Computed values

| Compound | Symmetry | Case | Functional | Remark | Maximum zone-center phonon frequency (no LO-TO splitting) [cm-1] | measured |
|---|---|---|---|---|---|---|
| tetragonal Cd<sub>4</sub>SnS<sub>5</sub> | I4/mmm | under 0.5 GPa pressure | PBEsol | without LO-TO splitting | 265 | - |
| hexagonal diamond Si | P63/mmc | -0.5% uniaxial strain along [0001] | LDA | without LO-TO splitting | 511 | unstrained Si (4-layer polytype, P63/mmc): highest zone-centre phonon = 516 cm⁻¹ (powder, Raman at room temperature) |
| orthorhombic K<sub>2</sub>PdF<sub>3</sub>Br | Amm2 | - | SevenNet-0 (machine-learned potential) | without LO-TO splitting | 495 | - |
| monoclinic Ag<sub>2</sub>In<sub>2</sub>SeS<sub>3</sub> | C2 | - | r2SCAN | without LO-TO splitting | 318 | - |
| double antiperovskite Na<sub>6</sub>OSI<sub>2</sub> | - | - | PBEsol | without LO-TO splitting | 351 | - |
| orthorhombic Zr<sub>2</sub>Zn<sub>2</sub>Sn | Cmmm | - | PET-OMat-S (machine-learned potential) | without LO-TO splitting | 240 | - |
| IrPdCuGa | F-43m | +1% biaxial strain in the (001) plane | r2SCAN | without LO-TO splitting | 210 | - |
| tetragonal Mn<sub>4</sub>Pd<sub>3</sub>Ni | P4/mmm | - | r2SCAN | without LO-TO splitting | 250 | - |
| hexagonal Sr<sub>3</sub>AlPO<sub>3</sub> | P6<sub>3</sub>/mmc | - | r2SCAN | without LO-TO splitting | 959 | - |
| Ba2Pt3Ga | Pmm2 | - | HISS | without LO-TO splitting | 223 | - |
| orthorhombic ScBiOS<sub>2</sub> | Ima2 | - | r2SCAN | without LO-TO splitting | 550 | - |
| tetragonal AgYS<sub>2</sub> | I4<sub>1</sub>/amd | - | PET-OMat-S (machine-learned potential) | without LO-TO splitting | 291 | - |